{"compound": "In4Ga3PAs6", "space_group": "R3m", "method": "SevenNet-0 (machine-learned potential)", "Hill-averaged shear modulus G_H [GPa]": 21.33, "Hill-averaged Young's modulus [GPa]": 55.92, "second-order elastic constant C11 [GPa]": 81.10, "second-order elastic constant C12 [GPa]": 35.78, "second-order elastic constant C13 [GPa]": 31.75, "second-order elastic constant C33 [GPa]": 82.81}
{"compound": "wurtzite GaAs", "space_group": "P63mc", "system": "(11-20) surface, 4.0 Å film", "method": "PBE+D4", "electron affinity χ [eV]": 3.54, "measured": "GaAs (F-43m): electron affinity = 4.07 eV (p-type)"}
{"compound": "orthorhombic Hf₄CN₃", "space_group": "Cmmm", "method": "PBE", "electronic DOS in a window of about ±0.4 eV centered on the Fermi energy [states/eV per atom]": 0.271}
{"compound": "TiVCo6N2", "space_group": "Fm-3m", "method": "MACE-MPA-0 (machine-learned potential)", "Hill-averaged shear modulus G_H [GPa]": 120.4, "Hill-averaged Young's modulus [GPa]": 309.3, "maximum phonon frequency at Γ (simulation cell) [1/cm]": 536.4, "mixing enthalpy with respect to Pm3̄m VCo₃N and Pm3̄m TiCo₃N [meV atom⁻¹]": 14.01, "VRH Poisson's ratio": 0.284, "longitudinal wave speed c_L in a polycrystal [km s⁻¹]": 7.204}
{"compound": "WZ InP", "system": "(101̄0) face, film 3.6 angstroms in thickness", "method": "PBE+D3", "surface energy per unit area [J/m^2]": 0.58, "measured": "InP (F-43m): surface energy = 0.86 J/m² (single crystal, (110) face, indentation bend fracture)"}
{"compound": "monoclinic Na₂Be₂O₃", "space_group": "P2₁/c", "system": "(001) face, film 12.3 angstroms in thickness", "method": "r2SCAN+D3(BJ)", "IP [eV]": 4.91}
{"compound": "Tl6TaNbS4Se4", "space_group": "Cmm2", "method": "PBE", "hole effective mass (harmonic mean over directions) [m_e]": 0.624, "mixing enthalpy with respect to Fmm2 Tl₃NbS₂Se₂ and Fmm2 Tl₃TaS₂Se₂ [meV atom⁻¹]": 0.030}
{"compound": "rhombohedral FeCl₂", "space_group": "R3̄m", "system": "2D sheet, 1 monolayer", "method": "PBE", "electronic DOS in a window of about ±0.2 eV centered on the Fermi energy [states/eV per atom]": 0.754, "degree of spin polarisation around E_F [%]": -100, "highest spin moment of any atom [μB]": 3.534}
{"compound": "monoclinic ordered Zr₀.₅Ti₀.₅GeSi", "space_group": "C2", "method": "PET-MAD-S 1.6 (machine-learned potential)", "volume [Å³ per atom]": 16.3}
{"compound": "orthorhombic PbF₂", "method": "PET-OMAD-S (machine-learned potential)", "volume [Å³ per atom]": 15.8, "measured": "volume = 15.91 Å³/atom (diffraction)"}
{"compound": "monoclinic ordered Hf₀.₂₅Zr₀.₅Ti₀.₂₅Si", "space_group": "Pm", "method": "r2SCAN", "formation energy from the elements [eV atom⁻¹]": -0.89}
{"compound": "trigonal Ag₃LiCd₂", "space_group": "P3̄m1", "method": "LDA", "volume [Å³ per atom]": 16.6}
{"compound": "4H-ZnS", "system": "(101̄0) face, film 10.0 angstroms in thickness", "method": "PET-OMAD-S (machine-learned potential)", "surface energy per unit area [J/m^2]": 0.60}
{"compound": "monoclinic NiCu₅", "space_group": "C2/m", "system": "(010) face, film 3.8 angstroms in thickness", "method": "EAM (force field)", "surface energy per unit area [J/m^2]": 2.39}
{"compound": "monoclinic ordered Sc₀.₈In₀.₂N", "space_group": "C2/m", "system": "(100) face, film 18.4 angstroms in thickness", "method": "PBEsol", "average distance from each atom to its closest neighbor [Å]": 2.142, "vertical distance between the film's topmost and bottommost nuclei [Å]": 17.04, "min. internuclear distance [Å]": 1.992}
{"compound": "triclinic TiGeSi₂N₄O₂", "space_group": "P1", "method": "PBE", "static dielectric constant ε_0": 8.0}
{"compound": "tetragonal Ni₃Zn₂Ga", "space_group": "P4/mmm", "method": "PBE", "volume [Å³ per atom]": 12.2}
{"compound": "SnSb2S2Te2", "space_group": "R3m", "system": "sheet, 2 layers", "method": "HSE06", "remark": "doubtful: the step to a band edge, which was taken from another method's bands, may not hold here", "electron affinity χ [eV]": 5.12}
{"compound": "wurtzite GaN", "system": "(101̄0) face, film 5.6 angstroms in thickness", "method": "LDA", "calculated minimum direct band gap [eV]": 1.965, "measured": "bulk GaN (hexagonal, P63mc): band gap = 3.4 eV"}
{"compound": "Mg4ZnO5", "space_group": "R-3m", "system": "neutral Mg vacancy (site 1 of 2), 40-atom cell, from the pure elements", "method": "r2SCAN", "defect formation enthalpy ΔH_f [eV]": 8.42}
{"compound": "trigonal TaNbC", "space_group": "P3m1", "system": "V_{C}× defect, 27-atom supercell, elemental reference states", "method": "r2SCAN", "defect formation enthalpy ΔH_f [eV]": 3.21}
{"compound": "SrBr2", "space_group": "Pnma", "system": "neutral Sr interstitial, 24-atom cell, Br-rich", "method": "PBE+D3(BJ)", "remark": "doubtful: it includes the strain energy of another functional's geometry", "defect formation enthalpy ΔH_f [eV]": 8.65}
{"compound": "hexagonal HfMoN₂", "space_group": "P6̄m2", "system": "V_{N}× defect (next to 2 Hf and 3 Mo), 32-atom supercell, elemental reference states", "method": "PET-MAD-S 1.6 (machine-learned potential)", "defect formation enthalpy ΔH_f [eV]": 1.77}
{"compound": "trigonal LiAg₂", "space_group": "P3̄m1", "method": "PBE", "unit cell dimension a [Å]": 2.929, "unit-cell parameter c [Å]": 6.865, "theoretical density [g cm⁻³]": 7.252, "average distance from each atom to its closest neighbor [Å]": 2.779, "min. internuclear distance [Å]": 2.779}
{"compound": "Mg2SnSiN4", "space_group": "I-4", "system": "(100) surface, 9.5 Å film", "method": "PET-OMat-S (machine-learned potential)", "surface energy per unit area [J/m^2]": 2.65}
{"compound": "rock-salt NbC", "system": "(001) face, film 8.9 angstroms in thickness", "method": "MEAM (force field)", "surface energy per unit area [J/m^2]": 2.45, "measured": "NbC (Fm-3m): mean surface energy = 2.35 J/m²"}
{"compound": "monoclinic BaGa₄Se₇", "space_group": "Pc", "system": "S_{Se} defect (site 7 of 7), 1 out of 14", "method": "PBEsol", "unit cell dimension a [Å]": 7.607, "b [Å]": 6.506, "unit-cell parameter c [Å]": 14.64, "average distance from the dopant site to its 3 nearest neighbors [Å]": 2.370, "relative change in volume per atom [%]": -1.141}
{"compound": "Sn2GeSi5", "space_group": "Cm", "system": "neutral Si-on-Sn antisite (site 2 of 4), 48-atom cell, from the pure elements", "method": "r2SCAN", "remark": "doubtful: it includes the strain energy of another functional's geometry", "defect formation enthalpy ΔH_f [eV]": -0.49}
{"compound": "HFeO2", "space_group": "Pmn21", "method": "PBEsol", "electronic DOS in a window of about ±0.4 eV centered on the Fermi energy [states/eV per atom]": 0.492, "degree of spin polarisation around E_F [%]": -85.74, "highest spin moment of any atom [μB]": 0.831, "measured": "HFeO2 (Pnma): ordered moment = 3.64 μB (for Fe, at 65 K, by neutron diffraction, on a powder)"}
{"compound": "monoclinic LaYGeO₅", "space_group": "Pc", "system": "Hᵢ× defect, supercell of 32 atoms", "method": "PBE", "cell spin magnetic moment [μB]": 1, "highest spin moment of any atom [μB]": 0.128}
{"compound": "orthorhombic WTiO₄", "space_group": "Imm2", "system": "Al_{Ti} defect, 1 out of 4", "method": "PBEsol", "unit cell dimension a [Å]": 3.862, "b [Å]": 6.051, "unit-cell parameter c [Å]": 8.902, "average distance from the dopant site to its 5 nearest neighbors [Å]": 1.849, "relative change in volume per atom [%]": 8.445}
{"compound": "monoclinic In₆Se₃Te₂S", "space_group": "Cm", "system": "2D sheet, 1 monolayer", "method": "PBE+D3(BJ)", "remark": "doubtful", "electron affinity χ [eV]": 4.12}